Computed values

crystal  space group  system  method  computed direct gap Eg,dir [eV]  experimental value
cubic thallous iodide(1 1 0) slab  -  11.9 Å slab  DFT (PBEsol)  1.775  bulk TlI (Cmcm): band gap 2.8 eV
rhombohedral ordered Mg0.5Zn0.5O(11-20) slab  R3m  9.7 Å slab  HSE06@PBE  3.730  Mg0.5Zn0.5O (alloy, P63mc): band gap 4.5 eV (film)
O3-NaCoO2  R-3m  -  WC  0.841  -
monoclinic WSSe  Cm  2D slab, thickness 1 layer  DFT-LDA  1.688  WSSe (alloy, P63/mmc): optical gap 1.77 eV (1 layer, micro-photoluminescence peak)
red zinc diphosphide  -  -  DFT (PBEsol)  1.465  smallest direct gap 2.46 eV (optical spectra)
trigonal Al2NP(11-20) slab  P3m1  15.7 Å slab  DFT (PBEsol)  0.463  -
cuprite-type argentous oxide(1 1 1) slab  -  10.9 Å slab  HSE06 hybrid DFT  1.499  bulk Ag2O (Pn-3m): band gap 1.4 eV
rock-salt muriate of potash  -  -  PBE0@PBE  7.368  band gap 8.4 eV (direct)